Computed values

Within DFT-PBE, PdTiSi2 (space group Pmn21) (-1.5% biaxial strain in the (001) plane) is found to have a unit-cell parameter a of 3.857 Å, a unit cell dimension b of 5.785 Å, a c of 5.149 Å, a volumetric mass density of 6.083 g/cc, a mean nearest-neighbor separation of 2.526 Å and a distance from titanium to the closest atom in its first coordination shell of 2.577 Å. Within PBE+D3(BJ), In2SeS (space group Cm) (Cm order with 67% unlike pairs) is found to have a unit-cell parameter a of 16.54 Å, a unit cell dimension b of 3.960 Å, a c of 13.69 Å, a volumetric mass density of 5.090 g/cc and a mean nearest-neighbor separation of 2.569 Å. SnGe2 (space group C2/m) was studied in DFT-PBEsol, where its unit-cell parameter a equals 13.95 Å, its unit cell dimension b equals 4.218 Å, its c equals 5.983 Å, its volumetric mass density equals 5.504 g/cc, its mean nearest-neighbor separation equals 2.519 Å and its angle β between the conventional lattice vectors a and c equals 115.1 °. Ti6CN5 (space group C2/m) (-3% biaxial strain in the (001) plane) was studied in DFT-PBE, where its unit-cell parameter a equals 9.246 Å, its unit cell dimension b equals 4.128 Å, its c equals 6.127 Å, its volumetric mass density equals 5.514 g/cc, its mean nearest-neighbor separation equals 2.064 Å and its distance from nitrogen to the closest atom in its first coordination shell equals 2.064 Å. Within DFT (r2SCAN), VCu3SeS3 (space group R3m) (+0.75% biaxial strain in the (0001) plane) is found to have a unit-cell parameter a of 7.808 Å, a c of 9.163 Å, a volumetric mass density of 4.292 g/cc, a mean nearest-neighbor separation of 2.247 Å, a distance from copper to the closest atom in its first coordination shell of 2.272 Å and a distance from copper to the furthest atom in its first coordination sphere of 2.742 Å. CuBiSeO (space group P4/nmm) (-2% biaxial strain in the (110) plane) was studied in DFT-PBEsol, where its unit-cell parameter a equals 3.896 Å, its c equals 8.710 Å, its volumetric mass density equals 9.238 g/cc, its mean nearest-neighbor separation equals 2.394 Å, its distance from selenium to the closest atom in its first coordination shell equals 2.471 Å and its distance from selenium to the furthest atom in its first coordination sphere equals 2.471 Å. When unstrained CuBiSeO (P4/nmm) is measured, the density is 8.9 g/cm³ (298 K, theoretical density from cell). When unstrained CuBiSeO (ZrCuSiAs-type tetragonal, P4/nmm) is measured, a = 3.926, c = 8.918 Å (ceramic, 300 K, XRD Rietveld refinement). Within DFT-PBEsol, Tl3Br2I (space group P-6m2) (+1% uniaxial strain along [0001]) is found to have a unit-cell parameter a of 4.507 Å, a c of 12.49 Å, a volumetric mass density of 6.802 g/cc, a mean nearest-neighbor separation of 3.305 Å, a distance from thallium to the closest atom in its first coordination shell of 3.277 Å and a distance from thallium to the furthest atom in its first coordination sphere of 3.427 Å. Within DFT (r2SCAN), GaCsO2 (space group Fd-3m) (at 5 GPa) is found to have a unit-cell parameter a of 8.296 Å, a volumetric mass density of 5.458 g/cc and a mean nearest-neighbor separation of 2.207 Å. HfTiO4 (space group C2/m) was studied in DFT-PBE, where its unit-cell parameter a equals 10.94 Å, its unit cell dimension b equals 3.945 Å, its c equals 7.733 Å, its volumetric mass density equals 6.172 g/cc, its mean nearest-neighbor separation equals 1.959 Å and its angle β between the conventional lattice vectors a and c equals 110.5 °. When HfTiO4 (Pbcn) is measured, the density is 7.21 g/cm³. GaCa3 (space group Fm-3m) (at 4 GPa) was studied in DFT (r2SCAN), where its unit-cell parameter a equals 7.535 Å, its volumetric mass density equals 2.949 g/cc, its mean nearest-neighbor separation equals 3.263 Å, its distance from calcium to the closest atom in its first coordination shell equals 3.263 Å, its distance from calcium to the furthest atom in its first coordination sphere equals 3.263 Å and its volume strain εV equals -11.77 %. Within DFT-PBEsol, dipalladium silicide (space group P63/mmc) (at 16 GPa) (remark: doubtful) is found to have a unit-cell parameter a of 4.094 Å. Within DFT-PBEsol, In3NPAs (space group P3m1) is found to have a unit-cell parameter a of 3.981 Å, a c of 9.942 Å, a volumetric mass density of 5.651 g/cc and a mean nearest-neighbor separation of 2.368 Å. In2Al8P5Sb5 (space group Cm) was studied in DFT (r2SCAN), where its unit-cell parameter a equals 21.73 Å, its unit cell dimension b equals 4.161 Å, its c equals 11.76 Å, its volumetric mass density equals 3.925 g/cc, its mean nearest-neighbor separation equals 2.472 Å and its angle β between the conventional lattice vectors a and c equals 105.8 °. Zr3HfSi4S4 (space group I4mm) was studied in DFT (r2SCAN), where its unit-cell parameter a equals 5.016 Å, its c equals 16.17 Å, its volumetric mass density equals 5.654 g/cc and its mean nearest-neighbor separation equals 2.606 Å. SnSTe (space group R3m) was studied in DFT (r2SCAN), where its unit-cell parameter a equals 3.624 Å, its c equals 22.12 Å, its volumetric mass density equals 5.512 g/cc and its mean nearest-neighbor separation equals 2.814 Å. Within DFT-PBE, Ca2Li2SbAs (space group Pmm2) (+2.4% uniaxial strain along [100]) is found to have a unit-cell parameter a of 4.293 Å, a unit cell dimension b of 4.433 Å, a c of 7.673 Å, a volumetric mass density of 3.306 g/cc, a mean nearest-neighbor separation of 2.758 Å and a distance from calcium to the closest atom in its first coordination shell of 3.223 Å. PtZrSi2 (space group Pmc21) (-1% uniaxial strain along [010]) was studied in DFT-PBEsol, where its unit-cell parameter a equals 3.067 Å, its unit cell dimension b equals 6.851 Å, its c equals 6.164 Å, its volumetric mass density equals 8.782 g/cc, its mean nearest-neighbor separation equals 2.547 Å and its distance from silicon to the closest atom in its first coordination shell equals 2.459 Å. MoVTaSi6 (space group P2) (at 6 GPa) was studied in DFT-PBE, where its unit-cell parameter a equals 4.620 Å, its unit cell dimension b equals 6.436 Å, its c equals 4.630 Å, its volumetric mass density equals 6.880 g/cc, its mean nearest-neighbor separation equals 2.497 Å and its distance from vanadium to the closest atom in its first coordination shell equals 2.494 Å. Within DFT-PBE, Ag2Na3F5 (space group Immm) (+2% uniaxial strain along [001]) is found to have a unit-cell parameter a of 3.347 Å, a unit cell dimension b of 4.827 Å, a c of 17.80 Å, a volumetric mass density of 4.384 g/cc, a mean nearest-neighbor separation of 2.374 Å and a distance from sodium to the closest atom in its first coordination shell of 2.313 Å. Within rev-vdW-DF2, SnZnS2 (space group P-6m2) is found to have a unit-cell parameter a of 3.843 Å, a c of 17.26 Å, a volumetric mass density of 3.734 g/cc and a mean nearest-neighbor separation of 2.437 Å. MnFe2Ni3 (space group P2/m) was studied in DFT-PBE, where its unit-cell parameter a equals 4.342 Å, its unit cell dimension b equals 2.591 Å, its c equals 6.203 Å, its volumetric mass density equals 8.161 g/cc, its mean nearest-neighbor separation equals 2.489 Å and its angle β between the conventional lattice vectors a and c equals 91.83 °. Within DFT (r2SCAN), W2MoSi6 (space group C2/m) (-0.5% biaxial strain in the (010) plane) is found to have a unit-cell parameter a of 8.401 Å, a unit cell dimension b of 3.214 Å, a c of 9.583 Å, a volumetric mass density of 8.772 g/cc, a mean nearest-neighbor separation of 2.577 Å and a distance from silicon to the closest atom in its first coordination shell of 2.564 Å. Bi4CrMo (space group C2) was studied in DFT-PBEsol, where its unit-cell parameter a equals 12.60 Å, its unit cell dimension b equals 6.714 Å, its c equals 9.514 Å, its volumetric mass density equals 10.77 g/cc, its mean nearest-neighbor separation equals 2.789 Å and its angle β between the conventional lattice vectors a and c equals 131.0 °. Within DFT-PBEsol, CrNb3Ti2N6 (space group P3m1) (+1% uniaxial strain along [11-20]) is found to have a unit-cell parameter a of 3.022 Å, a c of 14.77 Å, a volumetric mass density of 7.213 g/cc, a mean nearest-neighbor separation of 2.116 Å, a distance from chromium to the closest atom in its first coordination shell of 2.056 Å and a distance from chromium to the furthest atom in its first coordination sphere of 2.072 Å.